First-principles data

- Sr3PbO4 (strontium lead oxide) (Pm-3m, no. 221): HSE03 mean atomic volume 17 Å3/atom
- Mg4Zr3TiO12 (P4/mmm), at 2 GPa: r2SCAN mean atomic volume 13 Å3/atom
- C7H9N (Fdd2), at 1.5 GPa: rVV10 mean atomic volume 8 Å3/atom [experiment: C7H9N (Fdd2) at ambient pressure: volume 9.48 Å³/atom (120 K, diffraction)]
- RhHf (Pm-3m): LDA mean atomic volume 16 Å3/atom [experiment: volume 16.80 Å³/atom (diffraction)]
- YTiBr6 (yttrium titanium bromide) (Fm-3m, no. 225): LDA mean atomic volume 35 Å3/atom
- TaPCl (Cm): vdW-DF-C09 mean atomic volume 19 Å3/atom
- Fe3As2O8 (P-1, no. 2), under biaxial strain of +2% in the (001) plane: HSE06 mean atomic volume 13 Å3/atom
- Rh-Ni-Ag-Zn compound Rh4NiAgZn6 (I4/mmm, no. 139): MACE-MPA-0 (machine-learned potential) mean atomic volume 14 Å3/atom
- BiSn2Zn2AsSb2 (P1, no. 1), -2.4% [001] uniaxial strain: PBEsol mean atomic volume 30 Å3/atom
- AgTeO3 (C2/m, no. 12): r2SCAN+D3(BJ) mean atomic volume 16 Å3/atom
- MgPd4O8 (magnesium palladium oxide) (R-3m, no. 166): PET-OMat-S (machine-learned potential) mean atomic volume 13 Å3/atom
- Hf-Co-Al compound HfCo2Al (P4/mmm, no. 123): r2SCAN mean atomic volume 14 Å3/atom
- Y3CuSe6 (yttrium copper selenide) (P-1, no. 2): PBEsol mean atomic volume 24 Å3/atom
- La2BiAlO6 (lanthanum bismuth aluminum oxide) (I4/m, no. 87): HSE06 mean atomic volume 14 Å3/atom
- Pt2Ta2GeSi (Pmc21, no. 26): r2SCAN mean atomic volume 16 Å3/atom
- MoMnFeZn (F-43m): CHGNet 0.3.0 (machine-learned potential) mean atomic volume 13 Å3/atom
- SnSi8C (R3m, no. 160): MACE-MPA-0 (machine-learned potential) mean atomic volume 20 Å3/atom
- HgZn3Mg6S2Te8 (Cm, no. 8), under biaxial strain of -1% in the (100) plane: PBEsol mean atomic volume 29 Å3/atom
- Be3MoN3 (beryllium molybdenum nitride) (Cmcm, no. 63): PET-OMat-S (machine-learned potential) mean atomic volume 10 Å3/atom
- LaIrPdSb2 (lanthanum iridium palladium antimonide) (P4/nmm, no. 129), -4.5% [001] uniaxial strain: PET-OMAD-S (machine-learned potential) mean atomic volume 22 Å3/atom
- La-Pt-Al compound LaPtAl (C2/m, no. 12): HSE06 mean atomic volume 23 Å3/atom
- Ba9Ge4O (I4/m, no. 87), +0.5% [001] uniaxial strain: PBEsol mean atomic volume 35 Å3/atom
- MgZnSe2 (magnesium zinc selenide) (P4/mmm, no. 123): SCAN mean atomic volume 19 Å3/atom
- double perovskite MoFeBa2O6, under biaxial strain of -2.4% in the (110) plane: r2SCAN mean atomic volume 13 Å3/atom [experiment: unstrained MoFeBa2O6 (Fm-3m): volume 13.13 Å³/atom (diffraction)]
- Hf-Ir-Al compound HfIr5Al4 (P4/mmm, no. 123): PBEsol mean atomic volume 14 Å3/atom
- TiWO5 (titanium tungsten oxide) (Amm2, no. 38), under biaxial strain of -1% in the (010) plane: PBEsol mean atomic volume 13 Å3/atom
- Fe-Rh-Au-Ga compound FeRh4AuGa2 (P4/mmm, no. 123): PBEsol mean atomic volume 14 Å3/atom
- C4H10N2O4 (P212121, no. 19), under an applied pressure of 8 GPa: r2SCAN+D3(BJ) mean atomic volume 6 Å3/atom [experiment: C4H10N2O4 (P212121) at ambient pressure: volume 8.11 Å³/atom (diffraction)]
- MnCd3S3Se (Amm2, no. 38): PBEsol mean atomic volume 25 Å3/atom
- U-Pt-Sn compound UPt2Sn (P63/mmc, no. 194), under biaxial strain of +1.6% in the (0001) plane: LDA mean atomic volume 21 Å3/atom
- SrGe2P2 (R-3m, no. 166): r2SCAN+rVV10 mean atomic volume 22 Å3/atom
- Ni3Co3Ge2Si4 (Pm, no. 6), under an applied pressure of 8 GPa: PET-OMAD-S (machine-learned potential) mean atomic volume 11 Å3/atom